DFT results

Ta4ON (space group I-4m2), lattice parameters set to Ta4CN values | r2SCAN meta-GGA | average nearest-neighbour interatomic distance 2.207 Å | mean distance between the oxygen site and the 6 closest atoms 2.232 Å
C (space group Fd-3m), -1.5% uniaxial strain along [110] | PET-OMat-S (machine-learned potential) | isotropic average of the lattice thermal conductivity tensor at 300 K 2326 W/(m·K) | κ_l,avg (300 K, no isotope scattering) 3278 W/(m·K) [experiment: unstrained C (diamond, Fd-3m): thermal conductivity 2000 W/(m K) (type I)]
Sc3AlN4 (space group Pm-3m) | HSE06 hybrid DFT | computed smallest valence-to-conduction band gap at the same k-point 1.451 eV
TaWTi (space group Amm2) | HSE06 hybrid DFT | computed band gap 0.00 eV
Hf3ZrGe4Sb4 (space group I4mm) | HSE06 hybrid DFT | computed band gap 0.00 eV
rock-salt cadmium sulphide | PET-OMAD-S (machine-learned potential) (remark: without LO-TO splitting) | highest optical phonon frequency at Γ 146 cm-1 [experiment: CdS (F-43m): highest zone-centre phonon 246 cm⁻¹ (film, 4.1 nm, 100 K, in situ resonant Raman)]
Rh3Ir (space group Pm-3m), -3% uniaxial strain along [001] | DFT (PBEsol) | electronic density of states near the Fermi level (within about 0.2 eV) 1.222 states/eV per atom | Fermi-surface average of v_F 5.193 10⁵ m/s | strain energy per atom 15.08 meV/atom | uniaxial stress σ (positive in tension) -11.65 GPa
seleninyl fluoride (space group P2_1/m), at a pressure of 3 GPa | r2SCAN+D3(BJ) | computed smallest valence-to-conduction band gap at the same k-point 4.251 eV
Au2P2Se3S (space group P1) | HSE06+D3(BJ) | lowest optical-branch frequency at the BZ center (negative for an imaginary mode) 50.71 cm-1
CdN2F2 (space group C2/m) | r2SCAN+D3(BJ) | computed band gap 4.97 eV
Al2TeSe (space group R3m) | rev-vdW-DF2 (remark: without LO-TO splitting) | highest optical phonon frequency at Γ 435 cm-1
YLuF2Cl4 (space group C2) | DFT (PBEsol) | hole conductivity effective mass (directional harmonic mean) 1.483 m₀ | G_Hill 24.33 GPa | Hill-averaged Young's modulus 64.85 GPa | highest Γ-point phonon frequency of the simulation cell 474.4 cm-1 | ΔE_mix vs. C2/c LuFCl2 and C2/c YFCl2 0.438 meV/atom | isotropic Poisson ratio (VRH) 0.333
Y2CuAl3 (space group P3m1) | DFT (PBEsol) | lowest optical-branch frequency at the BZ center (negative for an imaginary mode) 89.34 cm-1 | phonon-limited basal-plane resistivity at 300 K 30.54 μΩ·cm | ρ_ph(300 K) along c 112.1 μΩ·cm | electron-phonon coupling parameter 0.305 | electron mean free path at 300 K 7.400 nm
aluminum diboride (space group P6/mmm), uniaxial [0001] strain of +1% | MACE-MPA-0 (machine-learned potential) | lowest optical-branch frequency at the BZ center (negative for an imaginary mode) 243.4 cm-1
Y4AsBiSb2 (space group Cmmm), ε_biax = -1.2% in the (001) plane | MACE-MPA-0 (machine-learned potential) | mean atomic volume 28.7 Å³/atom
SnGe4Se2Te3 (space group Cm) | BLYP (remark: doubtful: the gap is so narrow that the bands may be inverted) | conduction-band effective mass 0.11 m₀
Ta2WMoP4 (space group Pmm2) | DFT (PBEsol) | θ_D from elastic constants 487.9 K
BaZnOSe (space group P6_3mc) | evGW0@r2SCAN | computed band gap 3.61 eV
LaRhP (space group I4_1md), uniaxial [110] strain of -0.8% | DFT (PBEsol) | computed band gap 0.00 eV [experiment: unstrained LaRhP (I41md): band gap 0 eV (a metal, no gap)]
pyrite-type zinc disulfide | r2SCAN meta-GGA | D_calc 4.083 g/cm³ | average nearest-neighbour interatomic distance 2.218 Å | lattice parameter a 5.950 Å | mean distance between the S site and its first-shell neighbors 2.065 Å [experiment: a = 5.954 Å (pyrite, synthesized under high pressure)]
Ga2O3 (space group Pbcn), -2% uniaxial strain along [001] | HSE06 hybrid DFT | computed smallest valence-to-conduction band gap at the same k-point 4.480 eV | strain energy per atom 3.641 meV/atom | uniaxial stress σ (positive in tension) -6.309 GPa [experiment: unstrained Ga2O3 (β, C2/m): smallest direct gap 4.9 eV (ARPES)]
Mo3WN4 (space group P-6m2) | DFT (PBEsol) | computed band gap 0.00 eV
rock-salt zinc oxide | SevenNet-0 (machine-learned potential) | mean atomic volume 10.2 Å³/atom [experiment: ZnO (P63mc): volume 11.90 Å³/atom (298 K, diffraction)]
AlAgZn (space group P-6m2) | vdW-DF3-opt2 | electronic density of states near the Fermi level (within about 0.2 eV) 0.408 states/eV per atom